Task: estimate the DFT-HSE06 result for K$_2$GaBiO$_4$ in P2/m (remark: doubtful: two programs disagree under PBEsol).
Answer: lowest zone-center optical phonon frequency (negative if imaginary) -111.4 1/cm

Task: estimate the GW (G₀W₀@HSE06) result for Ag2InGaTe4 in I-4 (at 4 GPa).
Answer: computed E$_{gap}$ 1.59 eV
When AgGa0.5In0.5Te2 (alloy, I-42d) is measured, the band gap is 1.12 eV (film, 295 K, optical absorption edge).

Task: estimate the DFT-PBEsol result for Mg$_2$YRu$_2$ in I4/mmm.
Answer: net magnetization 0.17 μB per atom

Q: What does vdW-DF2 give for ordered Al$_{0.25}$Ga$_{0.75}$O in P1?
A: The hole eff. mass (directional harmonic avg.) is 0.603 mₑ and the mixing energy relative to GaO and AlO in the Imm2 structure is -35.88 meV atom⁻¹.

Q: What does r2SCAN+rVV10 give for Ga2Si4O11 in P-1 (remark: doubtful)?
A: The hole eff. mass (directional harmonic avg.) is 5.712 mₑ.

Q: What does DFT-r2SCAN give for Ca$_4$Po$_3$S in Pm$\bar{3}$m?
A: The m$_e$* is 0.36 mₑ.

Q: What does DFT-r2SCAN give for Pt3Pd3GeSi2 in P-62m?
A: The computed E$_{gap}$ is 0.00 eV.

Task: estimate the DFT-PBEsol result for Na$_2$CdI$_4$ in Cmmm.
Answer: computed E$_{gap}$ 2.43 eV

Task: estimate the optB88-vdW result for Rb$_2$K$_2$Sr$_3$CaBi$_4$ in Fmm2.
Answer: mean atomic volume 46.3 Å3/atom

Task: estimate the DFT-PBEsol result for AuInS$_2$ in R$\bar{3}$m (remark: without LO-TO splitting).
Answer: highest Γ-point phonon frequency 420 1/cm

Task: estimate the r2SCAN+D3(BJ) result for TiZr2S2Se4 in C2/m (+2.25% biaxial strain in the (010) plane).
Answer: lowest zone-center optical phonon frequency (negative if imaginary) -53.68 1/cm

Task: estimate the PBEsol+DMFT result for TiCo2Al in Fm-3m (on the lattice of TiAg2Al).
Answer: computed E$_{gap}$ 0.00 eV

Q: What does PET-OMat-S+D3(BJ) (machine-learned potential) give for Bi$_2$S$_2$Se in R$\bar{3}$m?
A: The C44 is 17.86 GPa and the Poisson's ratio (Voigt–Reuss–Hill average) is 0.282.

Task: estimate the PBEsol+SOC result for manganese copper nitride in P$\bar{4}$m2.
Answer: DOS within ~0.4 eV of E$_F$ 0.849 states/eV per atom, highest spin moment of any atom 2.459 μB and maximum on-site orbital magnetic moment (absolute value) 0.018 μB
In experiments on Mn3CuN (tetragonal, P4/mmm), the ordered moment is 1.12 μB (for Mn, Mn III site, approximate).

Q: What does HISS give for GaSBr in Pmn2$_1$?
A: The computed E$_{gap}$ is 3.91 eV.

Q: What does DFT-PBEsol give for Mg2CdZn3Se6 in P3m1?
A: The lowest zone-center optical phonon frequency (negative if imaginary) is 23.03 1/cm.

Task: estimate the DFT-PBEsol result for CdGa$_4$Sb$_4$Te in R3m.
Answer: heat of formation -0.15 eV atom⁻¹

Q: What does DFT-HSE06 give for Sc$_4$PdNi$_2$Cu in R$\bar{3}$m (under biaxial strain of +1% in the (10$\bar{1}$0) plane)?
A: The computed E$_{gap}$ is 0.00 eV.

Q: What does optPBE-vdW give for PdAgO2 in P2/m?
A: The mean atomic volume is 13.8 Å3/atom.

Q: What does PET-MAD-S 1.6 (machine-learned potential) give for Hf2ZrVN4 in Pmm2?
A: The heat of formation is -1.71 eV atom⁻¹.

Task: estimate the DFT-PBEsol result for Mn$_5$Fe$_3$N$_2$ in I4/mmm (remark: doubtful).
Answer: DOS within ~0.4 eV of E$_F$ 1.127 states/eV per atom, spin polarization near E$_F$ 9.64 %, Hill-averaged shear modulus G$_H$ 150.1 GPa, aggregate Young's modulus Y (VRH) 373.8 GPa, highest Γ-point phonon frequency of the simulation cell 782.8 1/cm and highest spin moment of any atom 2.593 μB

Q: What does DFT-r2SCAN give for Sr2Nb2O7 in C2/m?
A: The computed E$_{gap}$ is 4.51 eV.
Measurements on Sr2Nb2O7 (phase not stated) find a band gap of 3.9 eV (indirect, with tail to 3.4 eV, photoelectrolysis quantum efficiency).

Task: estimate the DFT-PBEsol result for Ag$_2$AlBTe$_2$Se$_2$ in C2.
Answer: ρ 5.796 g cm⁻³, average distance from each atom to its closest neighbor 2.315 Å, a 8.432 Å, cell length b 10.72 Å, cell length c 5.838 Å and lattice angle β of the conventional cell 133.6 deg

Task: estimate the AM05 result for Ca2In3Sn in Cm.
Answer: computed E$_{gap}$ 0.00 eV